Computed values

| crystal | symmetry | case | measured | functional | volume [A^3/atom] |
|---|---|---|---|---|---|
| ZrS2 | P21/c | +0.8% biaxial strain in the (010) plane | - | PET-OMAD-S (machine-learned potential) | 20.0 |
| CaMg2Bi2 intermetallic | P-3m1, #164 | - | volume 29.57 Å³/atom (173 K, diffraction) | PBE | 30.7 |
| GeSc2SeTe3 | Imm2, #44 | ε_[010] = +0.8%, uniaxial | - | r2SCAN | 28.3 |
| C8Si7Sn | P3m1, #156 | - | - | PBE | 11.2 |
| BGaNP | P-6m2, #187 | - | - | LDA | 15.0 |
| GaAl | P-3m1 | - | - | PET-MAD-S 1.6 (machine-learned potential) | 16.7 |
| RuCoAl2 intermetallic | P21, #4 | under biaxial strain of +1.5% in the (100) plane | - | PET-OMAD-S (machine-learned potential) | 13.0 |
| BaTiO3 | Amm2 | - | volume 12.87 Å³/atom (diffraction) | PBEsol | 12.8 |
| GeO4Si | Imm2, #44 | pressurized to 2.5 GPa | - | rigid-ion Morse (force field) | 18.6 |
| Cd4HfSnO8 | P2/m | - | - | PBE | 13.4 |
| indium aluminum arsenide (In4AlAs5) | R3m, #160 | - | - | PBEsol | 27.1 |
| GeSc2Te4 | I-4m2, #119 | - | - | r2SCAN | 29.2 |
| rutile-type tungsten dioxide | - | - | WO2 (P21/c): volume 11.09 Å³/atom (diffraction) | LDA | 10.8 |
| 2H-copper indium oxide | - | - | CuInO2 (R-3m): volume 13.60 Å³/atom (diffraction) | PET-MAD-S 1.6+D3(BJ) (machine-learned potential) | 13.5 |
| AsIn8P7 | Cm, #8 | - | - | GFN1-xTB (tight binding) | 27.7 |
| lithium iron(III) pyrophosphate (LiFeP2O7) | P21, #4 | under biaxial strain of +1.5% in the (001) plane | unstrained LiFeP2O7 (P21): volume 11.51 Å³/atom (diffraction) | PBEsol | 12.1 |
| Ba2PrSbO6 | Fm-3m | +1.6% biaxial strain in the (110) plane | - | SevenNet-l3i5 (machine-learned potential) | 16.8 |
| hafnium nitride (Hf4N3) | I4/mmm, #139 | ε_[001] = -1.5%, uniaxial | - | PET-OMat-S (machine-learned potential) | 13.2 |
| CdZnS2 | R3m | -1.6% uniaxial strain along [0001] | - | PET-OMat-S (machine-learned potential) | 22.9 |
| AlAg intermetallic | R-3m, #166 | - | - | PET-OMat-S (machine-learned potential) | 16.9 |
| AsIn2Sb | P-4m2, #115 | - | - | LDA | 30.6 |
| B8 barium oxide | - | under biaxial strain of +1% in the (0001) plane | - | PBE+SOC | 21.3 |
| 6H-silicon carbide | - | P63mc configuration 1 prior to optimization | volume 10.36 Å³/atom (6-layer polytype, diffraction) | LDA | 10.3 |
| Co5Ni | P2/m | +0.75% biaxial strain in the (001) plane | - | PBEsol | 10.5 |
| barium indium niobium oxide (Ba4InNbO8) | C2/m, #12 | pressurized to 12 GPa | - | PBE | 15.5 |
| calcium strontium oxide (CaSrO2) | P4/mmm, #123 | - | - | PBE | 18.3 |
| lead tin titanium oxide (Pb2SnTiO6) | Imm2, #44 | - | - | MACE-MPA-0 (machine-learned potential) | 13.6 |
| strontium molybdenum oxide (Sr3Mo2O9) | R-3c, #167 | pressurized to 6 GPa | - | PET-OMat-S (machine-learned potential) | 12.8 |
| O7Sc2SiZr | Cm, #8 | - | - | PBE | 13.5 |
| Ga6N5P | P3m1, #156 | - | - | r2SCAN | 12.7 |
| As3In6P2Sb | P31m, #157 | - | - | r2SCAN | 28.5 |
| RhCuAl4 intermetallic | Cmmm, #65 | pressurized to 5 GPa | - | PBEsol | 15.6 |